{"compound": "Ag3CuZnBeSi2Se7S", "space_group": "P1", "method": "r2SCAN meta-GGA", "calculated electronic band gap [eV]": 1.59}
{"compound": "Ga9ON7", "space_group": "P3m1", "system": "(0001) surface", "method": "r2SCAN meta-GGA", "surface energy γ [J/m2]": 0.33}
{"compound": "InGaTeSe", "space_group": "R3m", "method": "HSE06+D3", "net magnetization [Bohr magnetons per atom]": 0.00}
{"compound": "BiHf4S3", "space_group": "P-6m2", "method": "r2SCAN meta-GGA", "V/N [Å³/atom]": 18.8}
{"compound": "ThReCo", "space_group": "Imma", "method": "r2SCAN meta-GGA", "net magnetization [Bohr magnetons per atom]": 0.00}
{"compound": "Sr2Hf7O16", "space_group": "R-3", "method": "DD-r²SCANH with spin-orbit coupling", "calculated electronic band gap [eV]": 7.10}
{"compound": "CaCrP2O7", "space_group": "P-1", "system": "element: Ca", "method": "a learned potential, harmonic, on a structure that the potential relaxed and DFT didn't", "minimum optical mode frequency at Γ from a machine-learning force field (MLFF, imaginary modes negative) [cm^-1]": 69, "ω_max(Γ) (MLIP, no LO-TO splitting) [cm^-1]": 1194, "MLIP-predicted frequency of the softest cell-doubling mode (negative for an unstable mode) [cm^-1]": 53, "MLIP minimum phonon frequency ω_min (negative if imaginary, otherwise 0) [cm^-1]": 0, "highest phonon frequency from a machine-learned interatomic potential [cm^-1]": 1252, "MLIP-predicted mean phonon wavenumber [cm^-1]": 497}
{"compound": "famatinite-type InGa3N4", "method": "HSE06 hybrid DFT", "calculated smallest valence-to-conduction band separation at the same k-point [eV]": 2.15, "calculated E_g (with SOC) [eV]": 2.14, "experimental value": "In0.25Ga0.75N (alloy, wurtzite, P63mc): band gap 2.71 eV (film, spectroscopic ellipsometry); InGa3N4 (alloy, P63mc): band gap 2.55 eV (film, 105 nm, 295 K, optical transmission)"}
{"compound": "Cu2HgSiTeS3", "space_group": "Cm", "method": "HSE06, with r²SCAN's spin-orbit correction", "calculated absorber energy bandgap (E_g) in the photodiode [eV]": 1.21}
{"compound": "Pb4La2O7", "space_group": "P-1", "system": "(001) surface", "method": "r2SCAN meta-GGA", "surface energy γ [J/m2]": 0.07}
{"compound": "Pt2AlSi3", "space_group": "P-4m2", "method": "r2SCAN meta-GGA", "hyperbolic window width ΔE [eV]": 0.00, "chroma C*": 8, "lightness L*": 66, "a* value": 8, "color coordinate b*": 3, "minimum plasma frequency over polarization directions [eV]": 5.54}
{"compound": "Hf2CN", "space_group": "R-3m", "method": "r2SCAN meta-GGA", "net magnetization [Bohr magnetons per atom]": 0.00}
{"compound": "SrTh4V6O24", "space_group": "C2", "method": "r²SCAN+U", "V/N [Å³/atom]": 13.4}
{"compound": "CaAs2O6", "space_group": "P-31m", "method": "r2SCAN meta-GGA", "shear modulus of elasticity [GPa]": 73, "E [GPa]": 184}
{"compound": "Na3Sm5Rh5Ta3O24", "space_group": "P21/m", "method": "HSE06 hybrid DFT", "remark": "4f levels left out", "calculated smallest valence-to-conduction band separation at the same k-point [eV]": 2.44}
{"compound": "MgGeSe2", "space_group": "R-3m", "method": "r2SCAN meta-GGA", "mass per unit volume [g cm⁻³]": 4.87, "decomposition energy ΔE_d (compound minus competing phases) [meV per atom]": 118, "cohesion energy [eV atom⁻¹]": 3.41}